DFT results

We ran PET-OMat-S (machine-learned potential) on Ba3SrHf2S8 (#5) (remark: without LO-TO splitting) and found that its highest optical phonon frequency at Γ is 377 1/cm.
We ran DFT-r2SCAN on wolframite-type nickel molybdate (remark: not the ground state; without LO-TO splitting) and found that its highest optical phonon frequency at Γ is 840 1/cm. Experiment gives it a highest zone-centre phonon of 852 cm⁻¹ (polycrystal, 295 K, Raman spectroscopy).
When ZnAlAsSe (#160) is calculated with DFT-PBEsol (remark: without LO-TO splitting), the highest optical phonon frequency at Γ is 363 1/cm.
When Y2AuPd (#225) is calculated with PET-MAD-S 1.6 (machine-learned potential) (remark: without LO-TO splitting), the highest optical phonon frequency at Γ is 164 1/cm.
When BaPdBiO6 (#149) (on the lattice of BaPdSbO6) is calculated with DFT-HSE06 (remark: without LO-TO splitting), the highest optical phonon frequency at Γ is 684 1/cm.
We ran DFT-PBEsol on InAlGa2P4 (#38) (on the lattice of InAlGa2As4) (remark: without LO-TO splitting) and found that its highest optical phonon frequency at Γ is 353 1/cm.
When Cd3Be2SSe4 (#160) is calculated with SevenNet-l3i5 (machine-learned potential) (remark: without LO-TO splitting), the highest optical phonon frequency at Γ is 515 1/cm.
We ran DFT-PBEsol on Co3Al2 (#166) (remark: without LO-TO splitting) and found that its highest optical phonon frequency at Γ is 400 1/cm.
When MgSeO4 (magnesium selenate) (#63) is calculated with DFT-r2SCAN (remark: without LO-TO splitting), the highest optical phonon frequency at Γ is 962 1/cm.
When Th2NAsO (#156) is calculated with DFT-PBEsol (remark: without LO-TO splitting), the highest optical phonon frequency at Γ is 485 1/cm.
We ran MACE-MPA-0 (machine-learned potential) on ScTiPd4Al2 (#123) (remark: without LO-TO splitting) and found that its highest optical phonon frequency at Γ is 279 1/cm.
We ran SevenNet-0 (machine-learned potential) on Ni4Zn3Al (I4/mmm) (at 7.5 GPa) (remark: without LO-TO splitting) and found that its highest optical phonon frequency at Γ is 321 1/cm.
We ran DFT-r2SCAN on SrOs2O6 (#162) (+1% biaxial strain in the (0001) plane) (remark: without LO-TO splitting) and found that its highest optical phonon frequency at Γ is 675 1/cm.
We ran DFT-PBEsol on Mg3ZrIr4 (P4/mmm) (remark: without LO-TO splitting) and found that its highest optical phonon frequency at Γ is 354 1/cm.
When L10 NiFe (+3% uniaxial strain along [100]) is calculated with DFT-PBEsol (remark: without LO-TO splitting), the highest optical phonon frequency at Γ is 299 1/cm.
We ran MEAM (force field) on L12 FePd3 (+4.5% biaxial strain in the (110) plane, other dimensions held) (remark: without LO-TO splitting) and found that its highest optical phonon frequency at Γ is 154 1/cm.
When MgZnCdBeSe4 (#82) is calculated with Hartree-Fock (remark: without LO-TO splitting), the highest optical phonon frequency at Γ is 430 1/cm.
We ran DFT-r2SCAN on TiMnRhSi (#216) (remark: without LO-TO splitting) and found that its highest optical phonon frequency at Γ is 312 1/cm.
We ran DFT-HSE06 on PdCd (#62) (remark: without LO-TO splitting) and found that its highest optical phonon frequency at Γ is 177 1/cm.
We ran DFT-r2SCAN on Mg2SSe (R-3m) (at 5 GPa) (remark: without LO-TO splitting) and found that its highest optical phonon frequency at Γ is 372 1/cm.
When LaSeO (#139) is calculated with DFT-PBEsol (remark: without LO-TO splitting), the highest optical phonon frequency at Γ is 425 1/cm.
We ran r2SCAN+rVV10 on HfVTi2S8 (#156) (remark: without LO-TO splitting) and found that its highest optical phonon frequency at Γ is 392 1/cm.
We ran DFT-r2SCAN on Hf2P2TeSe (#44) (remark: without LO-TO splitting) and found that its highest optical phonon frequency at Γ is 319 1/cm.
When BeZn3Te4 (#156) is calculated with DFT-r2SCAN (remark: without LO-TO splitting), the highest optical phonon frequency at Γ is 457 1/cm.
We ran PET-OMAD-S (machine-learned potential) on NiAs-type SnCu (-1.2% biaxial strain in the (10-10) plane) (remark: without LO-TO splitting) and found that its highest optical phonon frequency at Γ is 250 1/cm.
We ran DFT-r2SCAN on SiO2 (silica) (#72) (remark: without LO-TO splitting) and found that its highest optical phonon frequency at Γ is 1230 1/cm. When SiO2 (P42/mnm) is measured, the highest zone-centre phonon is 966.2 cm⁻¹ (Raman).
When SrCa2Zn2 (#65) is calculated with DFT-HSE06 (remark: without LO-TO splitting), the highest optical phonon frequency at Γ is 171 1/cm.
We ran MACE-MPA-0 (machine-learned potential) on MoCo4 (I4/m) (remark: without LO-TO splitting) and found that its highest optical phonon frequency at Γ is 209 1/cm.
When SrLaAg2Si2 (P-3m1) (on the lattice of SrLaAg2Ge2) is calculated with DFT-r2SCAN (remark: without LO-TO splitting), the highest optical phonon frequency at Γ is 243 1/cm.
When AgIn2Sn (#99) is calculated with DFT-HSE06 (remark: without LO-TO splitting), the highest optical phonon frequency at Γ is 111 1/cm.
When Sr2Mn2OTe2F2 (#139) (-1.5% uniaxial strain along [110], other dimensions held) is calculated with DFT-HSE06 (remark: without LO-TO splitting), the highest optical phonon frequency at Γ is 383 1/cm.
We ran DFT-PBEsol on MgBe5S2Te4 (#156) (-3% uniaxial strain along [0001]) (remark: without LO-TO splitting) and found that its highest optical phonon frequency at Γ is 628 1/cm.